First-principles data

| compound | space group | functional | result | experiment |
|---|---|---|---|---|
| tetragonal Hf3Sb4 | I4/mmm, No. 139 | r2SCAN meta-GGA | density ρ 10.51 g cm⁻³; average nearest-neighbor distance 2.953 Å; unit-cell parameter a 3.800 Å; c 22.38 Å; avg. 1NN shell distance (Hf site) 3.198 Å | - |
| tetragonal Au2Sn3Pb | P4_2/mcm, No. 132 | r2SCAN meta-GGA | density ρ 10.18 g cm⁻³; average nearest-neighbor distance 2.904 Å; unit-cell parameter a 6.819 Å; c 6.715 Å | - |
| monoclinic NbZrW2C4 | P2/m, No. 10 | r2SCAN meta-GGA | density ρ 11.19 g cm⁻³; average nearest-neighbor distance 2.206 Å; unit-cell parameter a 5.457 Å; b-axis lattice constant 3.160 Å; c 5.475 Å; lattice angle β of the conventional cell 109.5 ° | - |
| rhombohedral ordered Zn0.4Hg0.6S0.2Se0.8 | R3m, No. 160 | r2SCAN meta-GGA | density ρ 6.886 g cm⁻³; average nearest-neighbor distance 2.520 Å; unit-cell parameter a 4.166 Å; c 52.00 Å; mean distance between the zinc site and the 4 closest atoms 2.483 Å | - |
| tetragonal KZn4As3 | P4/mmm, No. 123 | r2SCAN meta-GGA | density ρ 5.004 g cm⁻³; average nearest-neighbor distance 2.645 Å; unit-cell parameter a 4.128 Å; c 10.23 Å; mean distance between the zinc site and the 4 closest atoms 2.566 Å | - |
| monoclinic K2SrZn2S4 | C2/m, No. 12 | DFT (PBEsol) | density ρ 3.162 g cm⁻³; average nearest-neighbor distance 2.585 Å; unit-cell parameter a 15.55 Å; b-axis lattice constant 3.985 Å; c 7.828 Å; lattice angle β of the conventional cell 113.1 ° | - |
| monoclinic CoTiVO4 | Cm, No. 8 | r2SCAN meta-GGA | density ρ 5.088 g cm⁻³; average nearest-neighbor distance 1.972 Å; unit-cell parameter a 10.64 Å; b-axis lattice constant 2.964 Å; c 5.172 Å; lattice angle β of the conventional cell 117.4 ° | - |
| rhombohedral Hf7Co6 | R-3m, No. 166 | r2SCAN meta-GGA | density ρ 13.07 g cm⁻³; average nearest-neighbor distance 2.624 Å; unit-cell parameter a 5.182 Å; avg. 1NN shell distance (Hf site) 2.938 Å | - |
| monoclinic Al2GaTe3 | C2/m, No. 12 | HSE06+D3 | density ρ 4.447 g cm⁻³; average nearest-neighbor distance 2.578 Å; unit-cell parameter a 18.05 Å; b-axis lattice constant 4.082 Å; c 10.70 Å; lattice angle β of the conventional cell 106.3 ° | - |
| cubic CeSn | Pm-3m, No. 221 | DFT (PBEsol) | density ρ 7.880 g cm⁻³; average nearest-neighbor distance 3.284 Å; unit-cell parameter a 3.792 Å; shortest interatomic distance involving Sn 3.284 Å | - |
| orthorhombic SnPSe | Pnna, No. 52 | r2SCAN+rVV10 | density ρ 4.567 g cm⁻³; average nearest-neighbor distance 2.425 Å; unit-cell parameter a 5.312 Å; b-axis lattice constant 10.60 Å; c 11.81 Å; mean distance between the phosphorus site and the 3 closest atoms 2.440 Å | - |
| 1T-tin(IV) selenide | P-3m1, No. 164 | r2SCAN+D3(BJ) | density ρ 5.824 g cm⁻³; average nearest-neighbor distance 2.713 Å; unit-cell parameter a 3.826 Å; c 6.222 Å; shortest interatomic distance involving Sn 2.713 Å | density = 6.01 g/cm³ (trigonal), a = 3.81, c = 6.133 Å (hexagonal layered, powder X-ray diffraction) |
| rhombohedral Ba3PdO4 | R-3c, No. 167 | r2SCAN meta-GGA | density ρ 6.372 g cm⁻³; average nearest-neighbor distance 2.350 Å; unit-cell parameter a 7.983 Å; c 16.50 Å; mean distance between the palladium site and the 3 closest atoms 2.005 Å | - |
| SrNiRuSn2 | P4/nmm | r2SCAN meta-GGA | density ρ 7.418 g cm⁻³; average nearest-neighbor distance 2.764 Å; unit-cell parameter a 4.569 Å; c 10.40 Å; mean distance between the ruthenium site and the 5 closest atoms 2.679 Å | - |
| tetragonal Zr3Fe2Cu | P4/mmm, No. 123 | DFT (PBEsol) | density ρ 7.864 g cm⁻³; average nearest-neighbor distance 2.723 Å; unit-cell parameter a 3.126 Å; c 9.700 Å; mean distance between the copper site and the 8 closest atoms 2.797 Å | - |
| trigonal Hf10In6N | P-31m, No. 162 | r2SCAN meta-GGA | density ρ 11.86 g cm⁻³; average nearest-neighbor distance 2.656 Å; unit-cell parameter a 8.374 Å; c 5.735 Å; mean distance between the indium site and the 12 closest atoms 3.120 Å | - |
| Ca2TiS2Se2 | I4/mmm | r2SCAN meta-GGA | density ρ 3.559 g cm⁻³; average nearest-neighbor distance 2.566 Å; unit-cell parameter a 4.645 Å; c 15.14 Å; mean distance between the titanium site and the 6 closest atoms 2.413 Å | - |
| monoclinic EuS2 | P2_1/c, No. 14 | DFT (PBEsol) | density ρ 5.861 g cm⁻³; average nearest-neighbor distance 2.559 Å; unit-cell parameter a 8.085 Å; b-axis lattice constant 3.921 Å; c 7.725 Å; lattice angle β of the conventional cell 90.20 ° | a = 7.944 Å (single crystal, 293 K, single-crystal X-ray diffraction, on the paper's own axes) |
| trigonal Ba2MgSb2 | P-3m1, No. 164 | DFT (PBEsol) | density ρ 4.783 g cm⁻³; average nearest-neighbor distance 3.310 Å; unit-cell parameter a 5.526 Å; c 7.122 Å; mean distance between the magnesium site and the 12 closest atoms 3.636 Å | - |
| CdBi2 | P-3m1 | DFT (PBEsol) | density ρ 9.776 g cm⁻³; unit-cell parameter a 4.415 Å; c 5.336 Å; mean distance between the cadmium site and the 6 closest atoms 3.072 Å | - |
| cubic Rb2HgF6 | Fm-3m, No. 225 | r2SCAN meta-GGA | density ρ 5.049 g cm⁻³; average nearest-neighbor distance 2.305 Å; unit-cell parameter a 8.612 Å; mean distance between the rubidium site and the 12 closest atoms 3.045 Å | - |
| tetragonal Sr2CdPBi | P4/mmm, No. 123 | r2SCAN meta-GGA | density ρ 5.248 g cm⁻³; average nearest-neighbor distance 2.907 Å; unit-cell parameter a 5.850 Å; c 4.878 Å; mean distance between the cadmium site and the 2 closest atoms 2.439 Å | - |
| CaAu4In2Sn | R-3m | DFT (PBEsol) | density ρ 11.72 g cm⁻³; average nearest-neighbor distance 2.909 Å; unit-cell parameter a 4.788 Å; c 25.19 Å; avg. 1NN shell distance (Au site) 3.120 Å | - |
| Fe3Mn2Pt4Ag3 | P2/m | DFT (PBEsol) | density ρ 13.32 g cm⁻³; average nearest-neighbor distance 2.653 Å; unit-cell parameter a 5.425 Å; b-axis lattice constant 3.893 Å; c 8.581 Å; lattice angle β of the conventional cell 108.1 ° | - |